Ag2Zn2Se3 (I-4m2) by r2SCAN+rVV10 -> density ρ 6.31 g/cm³, energy above the convex hull of competing phases 98 meV/atom, cohesive energy of the solid 2.97 eV atom⁻¹
tetragonal CdSiO3 (I4_1/a) by r2SCAN -> bulk modulus B_0 166 GPa
tetragonal La2ScCu3Sb4 (I-42d), temperature: 300, bands: hse06 by derived from Boltzmann transport at a constant relaxation time (r2SCAN's bands fitted to HSE06's, with spin-orbit coupling), and from Boltzmann transport with scattering in proportion to the density of states (r2SCAN's bands fitted to HSE06's, with spin-orbit coupling) -> intrinsic (undoped) Seebeck coefficient S at 300 K (consensus of both models) -52 uV/K
NdHf3S6 (I41/amd) by r2SCAN+rVV10 (remark: 4f moments left out) -> magnetization M 0.00 μ_B/atom
monoclinic K3Bi3Ti4V2O18 (Pm) by HSE06 -> computed minimum direct band gap 3.19 eV
rhombohedral Tl2MgSe2 (R-3m) by HSE06 -> computed minimum direct band gap 1.51 eV, computed energy gap including spin-orbit interaction 0.52 eV
KGa4AlSnP6 (P3m1) by HSE06 -> volume 22.4 Å3/atom
orthorhombic FeCo2Si6 (Cmcm) by r2SCAN, from the optical spectrum -> free-carrier plasma frequency ω_p 3.64 eV
ZnHfN2 (Pna21) by HSE06 -> computed minimum direct band gap 4.26 eV, density ρ 8.37 g/cm³, energy above the convex hull of competing phases 64 meV/atom
Ba4Ca2YAgHf8O24 (Pm) by r2SCAN -> volume 13.7 Å3/atom
TiCdAl38Sb40 (R3m) by r2SCAN+rVV10 -> heat of formation -0.21 eV atom⁻¹
trigonal Cs3Sb2Br9 (P-3m1) by HSE06 -> computed electronic band gap 2.38 eV; vs experiment: optical gap 2.31 eV (layered vacancy-ordered perovskite, powder, UV-vis reflectance)
Li2ZnAl2(CN2)5 (C222), (201) surface by r2SCAN (remark: may be polar) -> E_surf 0.75 J m-2
tetragonal ErNi2P2(103) surface (I4/mmm), ISPIN = 1 by r2SCAN -> E_surf 1.12 J m-2
rhombohedral HfTiMoC3 (R-3m) by PBEsol -> density ρ 9.31 g/cm³, energy above the convex hull of competing phases 90 meV/atom, N(E_F) 0.25 per eV per atom
Ni2SiO4 spinel by r2SCAN -> highest magnetic moment on any atom 1.65 μB, μ_0M 0.00 T, FM stabilisation energy against the most favourable competing order -4 meV per magnetic atom; vs experiment: Ni2SiO4 (Pnma): ordered moment 2.08 μB (for Ni, the larger of two sites' moments, at 2 K, by neutron diffraction, on a powder)